Computed values

r²SCAN run on CoNb3C4 [Pm-3m] finished: bulk modulus B = 293 GPa
PET-OMAD-S (machine-learned potential) run on Ag3MgCa2 [P-3m1] finished: bulk modulus B = 45 GPa
r²SCAN run on BaSrPt2Pb6 [Amm2] finished: bulk modulus B = 56 GPa
MACE-MPA-0 (machine-learned potential) run on WMoSi3C5 [Cm] finished: bulk modulus B = 178 GPa
MACE-MPA-0 (machine-learned potential) run on Ti4Nb4Mo4CoCu3 [P-43m] finished: bulk modulus B = 176 GPa
MACE-MPA-0 (machine-learned potential) run on Pt3IrEu2 [R-3m] finished: bulk modulus B = 136 GPa
GGA-PBEsol run on CuAgSc4 [P4/mmm] finished: bulk modulus B = 74 GPa
PET-OMat-S (machine-learned potential) run on SrCa3Au8Al4 [Imm2] finished: bulk modulus B = 49 GPa
SevenNet-l3i5 (machine-learned potential) run on Al4AgCo2Ir [R-3m] finished: bulk modulus B = 159 GPa
GGA-PBEsol run on RhLiNaKH6 [F-43m] finished: bulk modulus B = 38 GPa
r²SCAN run on Ni4Pt7 [P-1] (remark: doubtful) finished: bulk modulus B = 228 GPa
MACE-MPA-0 (machine-learned potential) run on CsMnBiCl6 [P312] finished: bulk modulus B = 11 GPa
MACE-MPA-0 (machine-learned potential) run on AlTa2ZrC4 [P1] finished: bulk modulus B = 282 GPa
PET-MAD-S 1.6 (machine-learned potential) run on La2C2N4ClF [Pm] finished: bulk modulus B = 75 GPa
MACE-MPA-0 (machine-learned potential) run on GaAl3PSb3 [Amm2] finished: bulk modulus B = 57 GPa
CHGNet 0.3.0 (machine-learned potential) run on PtMnBaO6 [P312] finished: bulk modulus B = 69 GPa
HSE run on Nb3Ta4ZrN8 [P3m1] finished: bulk modulus B = 350 GPa
vdW-DF2 run on Al2Pd3Ca [P6/mmm] finished: bulk modulus B = 88 GPa
r²SCAN run on GaZr4Si [I422] finished: bulk modulus B = 120 GPa
PET-OMAD-S (machine-learned potential) run on Al6RuSi2 [P-62m] finished: bulk modulus B = 101 GPa
PET-OMAD-S (machine-learned potential) run on MgSc4PdCu2 [R-3m] finished: bulk modulus B = 82 GPa
PET-OMAD-S (machine-learned potential) run on CuPd2Hf [Pmmn] finished: bulk modulus B = 172 GPa
r²SCAN run on NbTaTi10 [C2/m] finished: bulk modulus B = 124 GPa
PET-OMAD-S (machine-learned potential) run on Pt2AuCu3Pd2 [Fmmm] finished: bulk modulus B = 189 GPa
GGA-PBEsol run on Cu2WNbTi2 [P4mm] finished: bulk modulus B = 173 GPa
r²SCAN run on Ga2PdSrSi [C2] finished: bulk modulus B = 81 GPa
PET-MAD-S 1.6 (machine-learned potential) run on La6Te3SeS2 [C2/m] finished: bulk modulus B = 66 GPa
WC run on Li2YLuF8 [I-4] finished: bulk modulus B = 86 GPa
MACE-MPA-0 (machine-learned potential) run on Pt11PdHf2Sc2 [I4/mmm] finished: bulk modulus B = 221 GPa
EAM (force field) run on TaMo8 [I4/mmm] finished: bulk modulus B = 255 GPa
GGA-PBEsol run on zircon-type ScVO4 [I41/amd] finished: bulk modulus B = 160 GPa; vs experiment: bulk modulus = 178 GPa (zircon, 300 K, high-pressure powder XRD)
rev-vdW-DF2 run on RhKRb2Cl6 [P-3m1] finished: bulk modulus B = 11 GPa